Ni2BC in Pm / PBEsol+DMFT / maximum dynamically screened moment of a d shell in the paramagnetic state 0.095 Bohr magnetons / instantaneous d-shell moment (maximum over sites) 1.050 Bohr magnetons / QP mass enhancement 1.354
Zr4C2SbS in P-6m2 / r²SCAN / average DOS within approximately ±0.2 eV of the Fermi level 0.349 states/eV per atom
Pb2Mg2SSe3 in P4mm, (110) biaxial strain, ε = -1.5% / HSE06 / calculated direct gap Eg,dir 1.524 eV / strain energy 4.714 meV per atom / average in-plane stress (tensile positive) -2.091 GPa
hcp Ni in P63/mmc / LDA / magnetization M 0.58 Bohr magnetons per atom [experiment: Ni (Fm-3m): saturation moment per atom 0.6 μB (bulk)]
CH6BF4N3 in R3m, external pressure of 1 GPa / HSE06+D3 / electron effective mass 2.05 m₀
BC8 Si, under uniaxial strain of +3% in the [110] direction / PET-OMAD-S (machine-learned potential) / strain energy 4.875 meV per atom / axial stress under uniaxial loading (tensile positive) 2.989 GPa
Ba2TiNbO6 in P4/mmm / SevenNet-l3i5 (machine-learned potential) / Voigt–Reuss–Hill shear modulus 83.06 GPa / polycrystalline Young's modulus (Hill) 211.6 GPa / elastic stiffness coefficient c11 263.2 GPa / elastic stiffness coefficient c12 98.24 GPa / elastic stiffness coefficient c13 100.5 GPa / elastic stiffness coefficient c33 277.7 GPa
C18H14O2Se2 in P-1, (010) biaxial strain, ε = -0.75% / evGW0@r²SCAN / calculated VBM–CBM gap 2.01 eV
EuLi4P3 in P4/mmm / HSE06 / average DOS within approximately ±0.2 eV of the Fermi level 0.244 states/eV per atom / degree of spin polarisation around EF -7.69 % / Voigt–Reuss–Hill shear modulus 34.62 GPa / polycrystalline Young's modulus (Hill) 81.92 GPa / elastic stiffness coefficient c11 87.85 GPa / elastic stiffness coefficient c12 30.59 GPa
Ba2GaNbO6 in P4/mmm, under uniaxial strain of -2.4% in the [100] direction, other dimensions fixed / r²SCAN+D3(BJ)-ATM (remark: doubtful) / mh* (harmonic average over directions) 1.441 m₀
Ti2NbN3 in Immm, (010) biaxial strain, ε = -1% / r²SCAN / average DOS within approximately ±0.2 eV of the Fermi level 0.415 states/eV per atom / strain energy 4.941 meV per atom / average in-plane stress (tensile positive) -7.791 GPa
Ca3Sc3Si2TaO14 in P321 / r²SCAN / enthalpy of formation -3.46 eV/atom
Pd2TeSeS2 in P1, +1% biaxial strain in the (001) plane / GGA-PBEsol / average volume per atom 21.1 Å3/atom
ErRu2GaC in Cmcm / PET-OMat-S (machine-learned potential) / min. optical phonon freq. at Γ (imag. as negative) 76.36 cm^-1
rhombohedral BiAlO3 in R3c, +2% biaxial strain in the (10-10) plane, other dimensions held / mBJ / calculated VBM–CBM gap 4.15 eV
Lu2OS2 in P21/c, external pressure of 5 GPa / PET-MAD-S 1.6 (machine-learned potential) / average volume per atom 17.3 Å3/atom
SnO2 in Fd-3m, +4.5% shear strain between [110] and [001] / HSE06@PBE / calculated VBM–CBM gap 3.50 eV [experiment: unstrained SnO2 (rutile, P42/mnm): band gap 3.8 eV (powder, UV-vis-NIR diffuse reflectance)]
MnPtAu2 in P4/mmm / HSE03 (remark: not the ground state) / magnetization M 1.23 Bohr magnetons per atom
Zr2S in P63/mmc, external pressure of 5 GPa / r²SCAN+SOC / average DOS within approximately ±0.2 eV of the Fermi level 0.381 states/eV per atom
KH2PO3S in Cm, (001) biaxial strain, ε = +3% / LAK / mh* (harmonic average over directions) 5.985 m₀ / strain energy 4.666 meV per atom / average in-plane stress (tensile positive) 2.014 GPa
Be2Sn2P3As in C2 / vdW-DF2 / enthalpy of formation -0.24 eV/atom
CdMn2Rh3 in P4/mmm / LDA (remark: doubtful: it includes the strain energy of another functional's geometry) / enthalpy of formation 0.05 eV/atom
Pb7STe6 in C2/m, (001) biaxial strain, ε = +1% / SevenNet-0 (machine-learned potential) / average volume per atom 34.6 Å3/atom
Mg2ZrGeO6 in R3 / HSE06 / enthalpy of formation -2.73 eV/atom
Cd5Hg2STe6 in Cm, +2.4% biaxial (001) strain at constant perpendicular cell length / HSE06 / average nearest-neighbour interatomic distance 2.802 Å / smallest first-neighbour distance of tellurium 2.862 Å / d_max from Te to its first coordination shell 2.939 Å
Sr5PbSe6 in P-31m / r²SCAN / elastic stiffness coefficient c13 24.28 GPa / elastic stiffness coefficient c33 96.78 GPa / elastic stiffness coefficient c44 29.59 GPa / Hill-averaged Poisson ratio 0.253 / polycrystalline longitudinal elastic wave velocity vl 4.015 km/s / vt (polycrystal) 2.310 km/s
ZrIr6Al in P4/mmm / HSE06 / min. optical phonon freq. at Γ (imag. as negative) 92.19 cm^-1
Lu2GaSi2 in Immm / AM05 / average DOS within approximately ±0.2 eV of the Fermi level 0.412 states/eV per atom
Ba2IrO4 in I4/mmm / HSE06 / average DOS within approximately ±0.2 eV of the Fermi level 0.395 states/eV per atom
CO2-III in Cmce, +2.4% uniaxial strain along [100], other dimensions held / HSE06+BSE / electron–hole binding energy of the lowest direct excitonic state 4.913 eV / refractive index at λ = 589 nm from the Bethe–Salpeter equation 1.494 [experiment: unstrained CO2 (cubic): refractive index 1.4 (at 589 nm, solid CO2)]
K2SrTa2O7 in I4/mmm / LDA / calculated direct gap Eg,dir 2.442 eV
Mg2HgS2Te in I-4m2 / LDA (remark: doubtful: it includes the strain energy of another functional's geometry) / enthalpy of formation -0.85 eV/atom